Simulation summary

With PBEsol, we obtain for Pd5HoGe3 (Amm2, No. 38) a mean linear thermal expansion at 300 K in the full quasi-harmonic approximation by PBEsol of 15.6 10⁻⁶/K and a share of the positive part of the expansion at 300 K that modes with a negative Grüneisen parameter cancel, by PBEsol of 0.0 %.

With PBEsol, fully quasi-harmonic, we obtain for Ti2BN (Cmcm, No. 63) a mean linear thermal expansion at 300 K in the full quasi-harmonic approximation by PBEsol of 6.0 10⁻⁶/K.

With PBEsol, we obtain for SnCuSc (P6_3mc, No. 186) a mean linear thermal expansion at 300 K in the full quasi-harmonic approximation by PBEsol of 12.4 10⁻⁶/K and a share of the other modes' expansion at 300 K that stiffening modes cancel, by PBEsol of 0.0 %.

With PBEsol, we obtain for SrB3C3 clathrate a mean linear thermal expansion at 300 K in the full quasi-harmonic approximation by PBEsol of 6.3 10⁻⁶/K, a share of the other modes' expansion at 300 K that stiffening modes cancel, by PBEsol of 0.0 % and a thermal pressure coefficient from 300 to 1000 K by PBEsol of 6.07 MPa/K.

With PBEsol, we obtain for V14RuAs (Pm-3m) a mean linear thermal expansion at 300 K in the full quasi-harmonic approximation by PBEsol of 8.2 10⁻⁶/K and a share of the other modes' expansion at 300 K that stiffening modes cancel, by PBEsol of 0.0 %.

With PBEsol, fully quasi-harmonic, we obtain for TaHf3HoC5 (R3m, No. 160) a mean linear thermal expansion at 300 K in the full quasi-harmonic approximation by PBEsol of 6.4 10⁻⁶/K.

Calculations on Ag2Al (Pnma) with PBEsol yield a mean linear thermal expansion at 300 K in the full quasi-harmonic approximation by PBEsol of 20.4 10⁻⁶/K, a share of the other modes' expansion at 300 K that stiffening modes cancel, by PBEsol of 0.0 % and a mismatch with 21 × 10⁻⁶/K of the mean linear thermal expansion at 300 K by PBEsol of 3.1 10⁻⁶/K. Experimentally, Ag2Al (P63/mmc) has a linear thermal expansion coefficient of 23 10⁻⁶/K (293 K, polycrystalline average derived from measured a- and c-axis expansion, X-ray diffraction).

With PBEsol, we obtain for NaCl-type PaAs a mean linear thermal expansion at 300 K in the full quasi-harmonic approximation by PBEsol of 6.4 10⁻⁶/K and a share of the other modes' expansion at 300 K that stiffening modes cancel, by PBEsol of 5 %.

With PBEsol, we obtain for GaNb4ScSi3 (P2_1, No. 4) a mean linear thermal expansion at 300 K in the full quasi-harmonic approximation by PBEsol of 7.0 10⁻⁶/K and a share of the other modes' expansion at 300 K that stiffening modes cancel, by PBEsol of 0.0 %.

With PBEsol, we obtain for Ni2LaP2 (I4/mmm, No. 139) a mean linear thermal expansion at 300 K in the full quasi-harmonic approximation by PBEsol of 17.3 10⁻⁶/K, a share of the other modes' expansion at 300 K that stiffening modes cancel, by PBEsol of 0.0 % and a product of the bulk modulus at 0 K and the squared mean linear expansion at 300 K by PBEsol of 28.4 J/(m³ K²).

Calculations on AlSiS4 (C2/m, No. 12) with PBEsol, fully quasi-harmonic yield a mean linear thermal expansion at 300 K in the full quasi-harmonic approximation by PBEsol of 6.6 10⁻⁶/K.

Calculations on rocksalt NdSe with PBEsol yield a mean linear thermal expansion at 300 K in the full quasi-harmonic approximation by PBEsol of 12.2 10⁻⁶/K and a share of the other modes' expansion at 300 K that stiffening modes cancel, by PBEsol of 1 %.

With PBEsol, we obtain for HgInSbTe (R3m) a mean linear thermal expansion at 300 K in the full quasi-harmonic approximation by PBEsol of 6.0 10⁻⁶/K and a share of the other modes' expansion at 300 K that stiffening modes cancel, by PBEsol of 44 %.

With PBEsol, we obtain for PmDyHg2 (Fm-3m) a mean linear thermal expansion at 300 K in the full quasi-harmonic approximation by PBEsol of 14.7 10⁻⁶/K and a share of the positive part of the expansion at 300 K that modes with a negative Grüneisen parameter cancel, by PBEsol of 6 %.

Calculations on TaB (Cmcm) with PBEsol, fully quasi-harmonic yield a mean linear thermal expansion at 300 K in the full quasi-harmonic approximation by PBEsol of 4.9 10⁻⁶/K.

Calculations on AuCu3-type Tl3Tb with PBEsol yield a mean linear thermal expansion at 300 K in the full quasi-harmonic approximation by PBEsol of 23.4 10⁻⁶/K, a share of the other modes' expansion at 300 K that stiffening modes cancel, by PBEsol of 0.0 % and an adiabatic warming under pressure at 300 K by PBEsol of 10.9 K/GPa.

Calculations on GaNb5Sb2 (I4/mcm, No. 140) with PBEsol yield a mean linear thermal expansion at 300 K in the full quasi-harmonic approximation by PBEsol of 8.3 10⁻⁶/K and a share of the positive part of the expansion at 300 K that modes with a negative Grüneisen parameter cancel, by PBEsol of 0.0 %.

Calculations on Pd2NaSi2 (I4/mmm, No. 139) with PBEsol, fully quasi-harmonic yield a mean linear thermal expansion at 300 K in the full quasi-harmonic approximation by PBEsol of 15.2 10⁻⁶/K.

Calculations on Mg4CuTl5 (P4/m) with PBEsol yield a mean linear thermal expansion at 300 K in the full quasi-harmonic approximation by PBEsol of 35.0 10⁻⁶/K, a share of the positive part of the expansion at 300 K that modes with a negative Grüneisen parameter cancel, by PBEsol of 0.0 % and an adiabatic warming under pressure at 300 K by PBEsol of 14.1 K/GPa.

With PBEsol, we obtain for La3DyC8 (P4/mmm) a mean linear thermal expansion at 300 K in the full quasi-harmonic approximation by PBEsol of 10.1 10⁻⁶/K and a share of the other modes' expansion at 300 K that stiffening modes cancel, by PBEsol of 3 %.

With PBEsol, we obtain for skutterudite Ru4EuP12 a mean linear thermal expansion at 300 K in the full quasi-harmonic approximation by PBEsol of 6.7 10⁻⁶/K and a share of the other modes' expansion at 300 K that stiffening modes cancel, by PBEsol of 0.0 %.

With PBEsol, fully quasi-harmonic, we obtain for β′-AgZn (Pm-3m) a mean linear thermal expansion at 300 K in the full quasi-harmonic approximation by PBEsol of 26.5 10⁻⁶/K.

Calculations on half-Heusler FeNbSb with PBEsol, fully quasi-harmonic yield a mean linear thermal expansion at 300 K in the full quasi-harmonic approximation by PBEsol of 6.9 10⁻⁶/K. In the lab, it shows a linear thermal expansion coefficient of 8 10⁻⁶/K (powder, 300 to 1073 K, high-temperature XRD in He).

With PBEsol, we obtain for Tl4Hg3 (I-43d, No. 220) a mean linear thermal expansion at 300 K in the full quasi-harmonic approximation by PBEsol of 49.5 10⁻⁶/K, a share of the other modes' expansion at 300 K that stiffening modes cancel, by PBEsol of 0.0 % and an adiabatic warming under pressure at 300 K by PBEsol of 19.7 K/GPa.

With PBEsol, fully quasi-harmonic, we obtain for Ag3Ca3Sb2P (P-62m, No. 189) a mean linear thermal expansion at 300 K in the full quasi-harmonic approximation by PBEsol of 21.7 10⁻⁶/K.

With PBEsol, we obtain for La2Yb2Sb3 (I-4) a mean linear thermal expansion at 300 K in the full quasi-harmonic approximation by PBEsol of 14.2 10⁻⁶/K and a share of the other modes' expansion at 300 K that stiffening modes cancel, by PBEsol of 0.0 %.

Calculations on MgV2CN2 (P-3m1) with PBEsol yield a mean linear thermal expansion at 300 K in the full quasi-harmonic approximation by PBEsol of 9.8 10⁻⁶/K and a share of the other modes' expansion at 300 K that stiffening modes cancel, by PBEsol of 0.0 %.

With PBEsol, we obtain for In6HoNa (P4/mmm, No. 123) a mean linear thermal expansion at 300 K in the full quasi-harmonic approximation by PBEsol of 30.9 10⁻⁶/K, a share of the positive part of the expansion at 300 K that modes with a negative Grüneisen parameter cancel, by PBEsol of 0.0 % and an adiabatic warming under pressure at 300 K by PBEsol of 13.1 K/GPa.

With PBEsol, we obtain for La3Po4 (Cmmm, No. 65) a mean linear thermal expansion at 300 K in the full quasi-harmonic approximation by PBEsol of 12.5 10⁻⁶/K and a share of the positive part of the expansion at 300 K that modes with a negative Grüneisen parameter cancel, by PBEsol of 1 %.

Calculations on perovskite PdSrH3 with PBEsol, fully quasi-harmonic yield a mean linear thermal expansion at 300 K in the full quasi-harmonic approximation by PBEsol of 15.9 10⁻⁶/K.

With PBEsol, we obtain for TcY3 (Pnma, No. 62) a mean linear thermal expansion at 300 K in the full quasi-harmonic approximation by PBEsol of 9.0 10⁻⁶/K and a share of the other modes' expansion at 300 K that stiffening modes cancel, by PBEsol of 0.0 %.

Calculations on BiBa2KO (P4/mmm, No. 123) with PBEsol, fully quasi-harmonic yield a mean linear thermal expansion at 300 K in the full quasi-harmonic approximation by PBEsol of 33.6 10⁻⁶/K.